We ran DFT (PBEsol) on Al3BN2P2 (P-4m2) and found that its bulk modulus is 151 GPa.
When famatinite Cu3SbS4 (I-42m) (uniaxially strained by +1% along [100]) is calculated with DFT (r2SCAN), the electronic DOS in a window of about ±0.2 eV centered on the Fermi energy is 0.151 states/eV per atom, the energy relative to the unstrained structure is 0.318 meV atom⁻¹ and the stress along the uniaxial loading direction (positive for tension) is 0.507 GPa.
We ran PET-OMAD-S (machine-learned potential) on Mo4SnPb3O16 (R3) and found that its atomic volume is 16.3 Å³ per atom.
We ran PET-OMat-S+D3(BJ) (machine-learned potential) on Ga2Al2BAs5 (R3m) (+1.5% (10-10) biaxial strain) (remark: without LO-TO splitting) and found that its highest Γ-point phonon frequency is 621 cm⁻¹.
We ran SevenNet-0 (machine-learned potential) on InSnO2 (R-3m) and found that its atomic volume is 16.5 Å³ per atom.
We ran PET-OMAD-S (machine-learned potential) on BaSnS3 (C2/m) and found that its minimum optical phonon frequency ω_min at the Γ point (imaginary modes negative) is 49.65 cm⁻¹.
When V6WO12 (R-3) is calculated with DFT-LDA (remark: doubtful: it includes the strain energy of another functional's geometry), the heat of formation is -2.65 eV atom⁻¹.
We ran SOGGA11 on SrTa2Si2C (P4/mmm) and found that its bulk modulus is 120 GPa.
We ran DFT (r2SCAN) on Ba2N2F (C2/c) (+1% (001) biaxial strain) and found that its electronic DOS in a window of about ±0.2 eV centered on the Fermi energy is 0.374 states/eV per atom, its energy relative to the unstrained structure is 0.814 meV atom⁻¹ and its average in-plane stress (σ_xx + σ_yy)/2 (tensile > 0) is 0.592 GPa.
When Na2HfBr2I4 (C2/m) is calculated with hybrid DFT (HSE06), the average distance from the Na site to its 5 nearest neighbors is 3.200 angstrom.
We ran AM05 on c-boron phosphide and found that its atomic volume is 11.8 Å³ per atom. Experimentally, BP (F-43m) has a volume of 11.68 Å³/atom (diffraction).
When NiAgCu2 (I-4m2) is calculated with DFT (r2SCAN), the minimum optical phonon frequency ω_min at the Γ point (imaginary modes negative) is 132.3 cm⁻¹, the phonon contribution to the basal-plane electrical resistivity at 300 K is 3.091 uOhm cm, the e-ph resistivity at 300 K (I ∥ c) is 2.744 uOhm cm, the total EPC strength λ is 0.106 and the electron mean free path λ (300 K) is 30.74 nm.
We ran DFT-LDA on TaPtGa (P63/mmc) and found that its atomic volume is 15.2 Å³ per atom.
We ran HSEsol on W2S3O3 (C2/m) and found that its highest phonon frequency at q = 0 for the cell used in the calculation is 866.8 cm⁻¹.
When CaHfAu2 (P4/mmm) is calculated with PET-OMat-S (machine-learned potential) (remark: without LO-TO splitting), the highest Γ-point phonon frequency is 177 cm⁻¹.
We ran r2SCAN+rVV10 on In2PbGeI4Br2 (Cm) and found that its atomic volume is 37.1 Å³ per atom.